{"compound": "LiF", "method": "DFT-r2SCAN", "high-frequency relative permittivity": 2.00, "expt.": "electronic permittivity 1.92"}
{"compound": "BaCo2P2", "space_group": "I4/mmm", "method": "DFT-r2SCAN", "energy width of the hyperbolic regime [eV]": 0.00, "metric chroma (C*)": 4, "color coordinate L*": 68, "a*": 2, "b* value": 4, "minimum plasma energy over polarizations [eV]": 2.58}
{"compound": "BiSeI", "space_group": "#10", "method": "r²SCAN+rVV10", "V/N [Å³ per atom]": 36.2, "expt.": "BiSeI (Pnma): volume 32.34 Å³/atom (293 K, diffraction)"}
{"compound": "Fe4ZnB4", "space_group": "#115", "method": "DFT-r2SCAN", "compression modulus [GPa]": 207}
{"compound": "BaGaSnH", "space_group": "#156", "method": "DFT-r2SCAN", "V/N [Å³ per atom]": 24.3}
{"compound": "Li3Pd", "space_group": "#225", "method": "DFT-r2SCAN", "ρ(300 K) [μΩ-cm]": 10.8}
{"compound": "PaRu2P2", "space_group": "#164", "method": "DFT-r2SCAN", "net magnetic moment μ [μ_B/atom]": 0.00}
{"compound": "α-PbO2-type GeO2", "method": "DFT-r2SCAN", "heat of formation [eV atom⁻¹]": -1.78, "expt.": "GeO2 (phase not stated): formation enthalpy -538 kJ/mol (298 K)"}
{"compound": "ZrOs2", "space_group": "#139", "method": "DFT-r2SCAN", "V/N [Å³ per atom]": 16.5, "expt.": "ZrOs2 (P63/mmc): volume 16.57 Å³/atom (diffraction)"}
{"compound": "Hg(SCN)2", "space_group": "#12", "method": "TASK", "calculated TASK lowest direct band gap minus fundamental band gap [eV]": 0.14}
{"compound": "gamma-GaSe", "space_group": "#160", "method": "DFT-r2SCAN", "net magnetic moment μ [μ_B/atom]": 0.00}
{"compound": "Ba(N3)2", "space_group": "#139", "method": "HSE06, of the electrons alone, at long wavelengths", "linear birefringence": 0.463, "refractive index": 1.612}
{"compound": "KLiHgS2", "space_group": "#119", "method": "r²SCAN+rVV10", "net magnetic moment μ [μ_B/atom]": 0.00}
{"compound": "MgCr2O4", "space_group": "#63", "method": "derived from harmonic phonons (r²SCAN+U, with PBEsol+U's Born charges)", "r2SCAN+U lattice heat capacity per unit volume at 298 K in the harmonic approximation [MJ/(m³·K)]": 3.21}
{"compound": "Tc2RuP4", "space_group": "#12", "method": "DFT-r2SCAN", "maximum phonon frequency ω_max at the Gamma point (no NAC) [1/cm]": 456, "minimum optical vibrational frequency [1/cm]": 171, "root mean square phonon frequency ω_rms [1/cm]": 287}
{"compound": "NaPd3Sb2", "space_group": "#183", "method": "anisotropic Eliashberg theory in PBEsol", "Tc (aniso. Eliashberg) [K]": 1.4}
{"compound": "AlOCl", "space_group": "#29", "method": "r²SCAN+rVV10", "heat of formation [eV atom⁻¹]": -2.66, "expt.": "AlOCl (orthorhombic): formation enthalpy -793.3 kJ/mol (298 K)"}
{"compound": "MgZnGe", "space_group": "#216", "method": "DFT-r2SCAN", "V/N [Å³ per atom]": 18.5}
{"compound": "PbY2Th2O6", "space_group": "#139", "method": "DFT-r2SCAN", "calculated electronic band gap [eV]": 0.00}
{"compound": "Lu2NiCO2", "space_group": "Immm", "method": "r²SCAN+rVV10", "V/N [Å³ per atom]": 13.5}
{"compound": "CuZrTaS5", "space_group": "#36", "method": "r²SCAN+rVV10", "V/N [Å³ per atom]": 21.3}
{"compound": "KCaBi", "space_group": "#129", "method": "r²SCAN+rVV10", "V/N [Å³ per atom]": 40.0}
{"compound": "Ca2AuPb", "space_group": "#123", "method": "DFT-r2SCAN", "r2SCAN plasma frequency [eV]": 5.98, "r2SCAN resistivity of a square wire of width 8 nm at 300 K [μΩ-cm]": 16.5, "phonon-limited resistivity at 77 K from the Ziman formula (r2SCAN) [μΩ-cm]": 3.52, "temperature coefficient of the phonon-limited resistivity at 300 K in r2SCAN [% per K]": 0.34, "r2SCAN Drude scattering time τ at 300 K [fs]": 8.9, "maximum-to-minimum directional resistivity ratio": 2.75}
{"compound": "Ba2Zn2Sb3", "space_group": "#139", "method": "r²SCAN+rVV10, from the optical spectrum", "conduction-electron plasma energy [eV]": 2.86}